Al<sub>2</sub>PtIrMg<sub>4</sub> [P-6m2, hexagonal], under 4 GPa
functional: r²SCAN
mean atomic volume: 16.9 Å³ per atom

Co<sub>2</sub>IrNb [Amm2, orthorhombic]
functional: r²SCAN
mean atomic volume: 13.0 Å³ per atom

Cu<sub>3</sub>SbTe<sub>4</sub> [I-42m, tetragonal]
functional: r²SCAN
mean atomic volume: 27.9 Å³ per atom

FeSeO [P2<sub>1</sub>/c, monoclinic], under 5 GPa
functional: GGA-PBEsol
mean atomic volume: 11.3 Å³ per atom

NbAs<sub>2</sub> [C2/m, monoclinic]
functional: PET-OMat-S (machine-learned potential)
mean atomic volume: 18.6 Å³ per atom
experimental value: volume 18.01 Å³/atom (295 K, diffraction)

Al<sub>5</sub>GaAs<sub>6</sub> [Pmm2, orthorhombic]
functional: GGA-PBEsol
mean atomic volume: 22.9 Å³ per atom

PdCo<sub>3</sub>Fe [P-1, triclinic], ordered, space group P-1, 62% unlike pairs
functional: MACE-MPA-0 (machine-learned potential)
mean atomic volume: 12.2 Å³ per atom

Au<sub>3</sub>Zr [Pmmn, orthorhombic], (010) in-plane biaxial strain of -3%
functional: GGA-PBEsol
mean atomic volume: 17.5 Å³ per atom

Sn<sub>2</sub>Au<sub>5</sub>Cu<sub>5</sub> [P2, monoclinic], under 10 GPa
functional: r²SCAN
mean atomic volume: 14.9 Å³ per atom

Al<sub>4</sub>Ir<sub>6</sub>Rh<sub>3</sub>Ag<sub>3</sub> [Cm, monoclinic]
functional: r²SCAN
mean atomic volume: 14.5 Å³ per atom

Ce2CN2O2 [P-3m1]
functional: r²SCAN
mean atomic volume: 16.0 Å³ per atom

NiTaB [Cmcm, orthorhombic]
functional: r²SCAN+rVV10
mean atomic volume: 10.9 Å³ per atom

hexagonal BiK<sub>3</sub> [P6<sub>3</sub>/mmc, hexagonal], under 4 GPa
functional: r²SCAN
mean atomic volume: 36.5 Å³ per atom
experimental value: BiK3 (P63/mmc) at ambient pressure: volume 45.17 Å³/atom (diffraction)

AgGeSeF [P4/nmm, tetragonal]
functional: r²SCAN
mean atomic volume: 17.6 Å³ per atom

Cr<sub>6</sub>Fe<sub>7</sub> [R-3m, rhombohedral], (0001) in-plane biaxial strain of +1%
functional: r²SCAN
mean atomic volume: 13.0 Å³ per atom

Ir4AuSn5 [P4/mmm]
functional: GGA-PBEsol
mean atomic volume: 18.1 Å³ per atom

Fe<sub>2</sub>YSrO<sub>5</sub> [P4/mmm, tetragonal]
functional: r²SCAN+rVV10
mean atomic volume: 12.1 Å³ per atom

C<sub>4</sub>H<sub>5</sub>NO<sub>4</sub>S [P-1, triclinic], (100) in-plane biaxial strain of -1%
functional: PET-MAD-S 1.6+D3(BJ) (machine-learned potential)
mean atomic volume: 9.8 Å³ per atom
experimental value: unstrained C4H5NO4S (P-1): volume 10.29 Å³/atom (150 K, diffraction)

ordered K<sub>3</sub>Zn<sub>0.5</sub>Cd<sub>0.5</sub>H<sub>5</sub> [I-42m, tetragonal]
functional: r²SCAN
mean atomic volume: 18.0 Å³ per atom

Hf4Ga3Al [Pmm2]
functional: MS-B86bl
mean atomic volume: 18.6 Å³ per atom

ordered Hg<sub>0.25</sub>Zn<sub>0.75</sub>S<sub>0.75</sub>Te<sub>0.25</sub> [R3m, rhombohedral], (0001) in-plane biaxial strain of -1.6%
functional: Stillinger-Weber (force field)
mean atomic volume: 22.9 Å³ per atom

AlCoRuTa [Pmmm, orthorhombic]
functional: LDA
mean atomic volume: 13.3 Å³ per atom

NiCo<sub>2</sub>TiSi<sub>5</sub> [P3m1, trigonal]
functional: MACE-MPA-0 (machine-learned potential)
mean atomic volume: 13.6 Å³ per atom

C12H12Br2Cl2AgN2 [P-1]
functional: r²SCAN+D3(BJ)
mean atomic volume: 12.3 Å³ per atom

VOF2 [C2/c]
functional: PET-OMat-S (machine-learned potential)
mean atomic volume: 13.2 Å³ per atom

Hf<sub>2</sub>Te [C2/m, monoclinic], (001) in-plane biaxial strain of +2%
functional: PET-OMat-S (machine-learned potential)
mean atomic volume: 24.8 Å³ per atom

Ni<sub>6</sub>Ru<sub>4</sub>Co<sub>3</sub>Fe [Pm, monoclinic]
functional: SevenNet-l3i5 (machine-learned potential)
mean atomic volume: 11.9 Å³ per atom

AgGaSe2 [P-4m2]
functional: r²SCAN
mean atomic volume: 24.8 Å³ per atom
experimental value: AgGaSe2 (I-42d): volume 24.42 Å³/atom (diffraction)

CuRh<sub>2</sub>Zr<sub>3</sub> [P4/mmm, tetragonal]
functional: GGA-PBEsol
mean atomic volume: 17.1 Å³ per atom

BaFeO2H [P4/mmm], spins parallel
functional: MS-B86bl
mean atomic volume: 12.4 Å³ per atom

ordered NbSe<sub>0.5</sub>S<sub>0.5</sub> [Cm, monoclinic], (001) in-plane biaxial strain of -2%
functional: r²SCAN
mean atomic volume: 16.4 Å³ per atom

Co<sub>3</sub>Ba<sub>2</sub>P<sub>3</sub> [Immm, orthorhombic]
functional: r²SCAN
mean atomic volume: 20.8 Å³ per atom